Calculated properties

La₂PtAgZn₄ [#38]; MS0; DOS near E_F (about ±0.2 eV) 0.529 states/eV per atom
HfRuIrAl [#216], +2% [111] uniaxial strain; vdW-DF2; elastic strain energy 4.393 meV atom⁻¹; σ_uniaxial (tensile > 0) 4.268 GPa
VIr₂Zn [#123], under biaxial strain of +2% in the (001) plane; DFT-HSE06 (remark: without LO-TO splitting); highest-frequency Γ mode without LO–TO splitting 294 1/cm
Hf₃NiN [#63]; PBEsol+DMFT; maximum long-time d-shell magnetic moment in the paramagnetic phase 0.044 Bohr magnetons; largest instantaneous d-electron local moment 1.062 Bohr magnetons; effective mass enhancement 1.062
TaGeSi [Cmmm]; MS0; ΔE_f -0.2 eV/atom
TaVC₂ [#59]; DFT-PBEsol; average volume per atom 10 A^3/atom
Ti₃Si₂ [#127]; DFT-r2SCAN; ρ 4.384 g/cc; mean nearest-neighbour distance 2.501 Å; cell parameter a 6.669 Å; lattice constant c 3.403 Å; first-shell ⟨d⟩ at the Ti site 2.614 Å
Li₃RhO₄ [#65]; DFT-PBEsol; highest spin moment of any atom 0.818 Bohr magnetons
HfAgCu [I4mm]; sX-LDA; theoretical band gap 0.0 eV
BaIrRhP₂ [#119]; r2SCAN-L; ΔE_f -1.0 eV/atom
Sc₃PtGa₅ [#189]; DFT-PBEsol; bulk modulus K 111 GPa
In₄GaAlNP₅ [#8]; DFT-r2SCAN; ΔE_f -0.3 eV/atom
InAl5AsSb5 [P3m1], +3% biaxial strain in the (11-20) plane, other dimensions held; PET-MAD-S 1.6 (machine-learned potential) (remark: without LO-TO splitting); highest-frequency Γ mode without LO–TO splitting 332 1/cm
In4P2AsSb [I-42m]; DFT-PBEsol; lowest Γ-point phonon frequency excluding acoustic modes (imaginary reported as negative) 51.20 1/cm; mean κ_lat (T = 300 K) 14.10 W/(m·K); 300 K lattice thermal conductivity (LTC) transverse to the c axis 14.70 W/(m·K); κ_L along the c axis at 300 K 12.89 W/(m·K); mean κ_lat of the monoisotopic crystal at T = 300 K 14.15 W/(m·K)
Na₃Ba₃AsSb₂ [#189]; DFT-r2SCAN; ΔE_f -1.1 eV/atom
MoPt₂ [#139]; PET-OMAD-S (machine-learned potential); average volume per atom 15 A^3/atom [experiment: MoPt2 (Immm): volume 14.77 Å³/atom (diffraction)]